How well do first-principles methods describe C10H7BrN2O2 (P-1)?

Volume. Calculations give 10.59 Å³/atom with r2SCAN+rVV10. Experiment gives 11.11 Å³/atom (153 K, diffraction).